Simulation summary

crystal, space group, system, theory, theoretical energy band gap [eV], observed
C₂InSSc₄(112̄0) surface, "P6̄m2, #187", thickness t = 6.7 Å, r²SCAN, 0.00, -
BiPSc₂(112̄0) surface, "P6₃/mmc, #194", thickness t = 9.4 Å, HSE06, 0.00, -
intermetallic Hf₂NbGa, "P4/mmm, #123", -, HISS, 0.00, -
CrIr5, Cmmm, -, HSE12, 0.00, -
intermetallic Fe₃PtNi₂(1 1 0) surface, "P4/mmm, #123", thickness t = 7.3 Å, HSE06, 0.00, -
RbCuO2, Cmcm, "(100) surface, 9.7 Å film", PBEsol, 0.46, -
Y₃Pd₂Ga₃Ge (yttrium palladium gallium germanide), "P6̄2m, #189", -, PBEsol, 0.00, -
cubic LaAlO3, Pm-3m, -, HISS, 5.65, LaAlO3 (perovskite): band gap 5.6 eV (d-state bandgap)
intermetallic Sc₄ZrCu₅(1 1 0) surface, "P4/mmm, #123", thickness t = 9.0 Å, HISS, 0.00, -
AuSbSe₃Sr, "P2₁/m, #11", -, HISS, 0.00, -
AsMn₄PSb₂, "Pm, #6", -, HSE06, 0.00, -
intermetallic La₃In₂(0 1 0) surface, "Immm, #71", thickness t = 7.4 Å, HSE06, 0.00, -
Cu2P, Fm-3m, -, LDA, 0.00, -
YRuO₃ (yttrium ruthenium oxide), "Pnma, #62", "(1 0 0) slab, thickness t = 11.6 Å", HSE06, 1.49, bulk YRuO3 (Pnma): band gap 0.07 eV (temperature dependence of resistivity)
intermetallic Y₅Zn(1 0 1) surface, "P4/mmm, #123", thickness t = 10.2 Å, r²SCAN, 0.00, -
AlC₂TiV₃Zn, "Cm, #8", -, PBEsol, 0.00, -
La₂GaTe (lanthanum gallium telluride), "R3̄m, #166", "(112̄0) slab, thickness t = 4.3 Å", HSE06, 0.00, -
ordered Mg₀.₅Zn₀.₅La, "Fm3̄m, #225", -, HSE06, 0.00, -
SnHfSe3, P21/m, "sheet, 2 layers", r2SCAN+rVV10, 0.27, -
TiSn₃S₈ (titanium tin sulfide), "P2/m, #10", "ultrathin sheet, 2 monolayers", HSE06+D3, 1.34, -
Sc₃O (scandium oxide), "R3̄c, #167", "(101̄0) slab, thickness t = 8.1 Å", r²SCAN, 0.00, -
B1 cerium monoantimonide(0 0 1) surface, -, thickness t = 6.3 Å, r²SCAN, 0.00, "bulk CeSb (Fm-3m): band gap 0 eV (a metal, no gap)"
HfCuSi₂ (hafnium copper silicide), -, "(100)-oriented film, thickness ≈ 7 Å, Au substituted for the outermost Cu", SOGGA, 0.00, -
intermetallic ZrTi₂Ni₉(0001) surface, "R3̄m, #166", thickness t = 6.2 Å, r²SCAN, 0.00, -
Y₂C (yttrium hypocarbide), -, "(101̄1)-oriented film, thickness ≈ 9 Å, Lu substituted for the outermost Y", PBEsol, 0.00, -
CdSnO₂ (cadmium tin oxide), "P2₁/m, #11", "(1 1 0) slab, thickness t = 8.3 Å", HSE06, 1.97, -
CaMgF4, I41md, -, PBE0, 9.67, -
AlPSe₃, "R3, #146", -, LDA, 0.48, -
CaMnF₆ (calcium manganese fluoride), "C2/m, #12", -, HSE06, 5.60, -
intermetallic Nb₈Co, "I4/mmm, #139", -, HSE06, 0.00, -
SbTeY₂(112̄0) surface, "R3̄m, #166", thickness t = 8.6 Å, r²SCAN, 0.00, -
SrAg2SbAs, P4/nmm, "(100) surface, 9.2 Å film", r2SCAN+SOC, 0.00, -